[DFT-PBEsol] Sr2TiNbO6 (space group I4/m, no. 87), +2% uniaxial strain along [100]: DOS within ~0.2 eV of EF = 0.212 states/eV per atom, energy relative to the unstrained structure = 3.210 meV/atom, σ (uniaxial, tension positive) = 4.458 GPa
[DFT-PBEsol] NbMo2Al6 (space group C222, no. 21): DOS within ~0.2 eV of EF = 0.818 states/eV per atom
[revPBE] HfN (space group P63/mmc): DOS within ~0.2 eV of EF = 0.365 states/eV per atom, mean magnitude of the group velocity on the Fermi surface = 5.024 10⁵ m/s
[DFT-r2SCAN] Ag5CuSn2 (space group Pmm2): DOS within ~0.2 eV of EF = 0.268 states/eV per atom
[DFT (LDA)] SnHgS2 (space group P4mm, no. 99): DOS within ~0.2 eV of EF = 0.199 states/eV per atom, mean magnitude of the group velocity on the Fermi surface = 8.578 10⁵ m/s
[PBE+D3(BJ)] CuSn3O4 (space group Pmm2, no. 25), at 4.5 GPa: DOS within ~0.2 eV of EF = 0.275 states/eV per atom, near-EF spin polarization = 10.27 %, largest local magnetic moment (spin contribution) = 0.082 μ_B
[DFT-PBEsol] GaSb, isolated sheet, on the lattice of AlSb (remark: doubtful): DOS within ~0.2 eV of EF = 0.426 states/eV per atom
[DFT-PBE] ScPt3B (space group Pm-3m) (remark: doubtful: the average over energy may be far from the value at the Fermi level itself, and can even change the other way): DOS within ~0.2 eV of EF = 0.666 states/eV per atom
[DFT-PBE] Fe3NiB4 (space group Pm, no. 6), +2.4% biaxial strain in the (010) plane, other dimensions held: DOS within ~0.2 eV of EF = 0.624 states/eV per atom, near-EF spin polarization = -47.16 %, largest local magnetic moment (spin contribution) = 1.179 μ_B, energy relative to the unstrained structure = 16.14 meV/atom, mean in-plane normal stress in the tension-positive convention = 13.22 GPa
[DFT-r2SCAN] B2 RuAl (space group Pm-3m, no. 221): DOS within ~0.2 eV of EF = 0.757 states/eV per atom, mean magnitude of the group velocity on the Fermi surface = 5.815 10⁵ m/s, temperature of fusion (T_fus) = 2633 K; vs lab value: melting point 2306 K
[DFT-PBE] Ga2NAs (space group P3m1, no. 156): DOS within ~0.2 eV of EF = 0.134 states/eV per atom
[DFT-PBE] MnNi (space group R-3m, no. 166), on the lattice of MoNi (remark: doubtful: the average over energy may be far from the value at the Fermi level itself, and can even change the other way): DOS within ~0.2 eV of EF = 1.091 states/eV per atom
[DFT-r2SCAN] EuMg2Bi2 (space group P-3m1, no. 164), +2.4% biaxial strain in the (0001) plane: DOS within ~0.2 eV of EF = 0.552 states/eV per atom, near-EF spin polarization = 99.40 %, largest local magnetic moment (spin contribution) = 6.594 μ_B
[DFT-r2SCAN] SnPt2Se6 (space group P-3m1, no. 164), +2% uniaxial strain along [0001]: DOS within ~0.2 eV of EF = 0.122 states/eV per atom
[DFT-PBE] FeCo2NiB2 (space group Fmm2, no. 42), -2% biaxial strain in the (100) plane: DOS within ~0.2 eV of EF = 0.953 states/eV per atom, near-EF spin polarization = -48.09 %, largest local magnetic moment (spin contribution) = 1.808 μ_B
[DFT-PBE] MoReS4, isolated sheet, on the lattice of MoReSe4: DOS within ~0.2 eV of EF = 0.468 states/eV per atom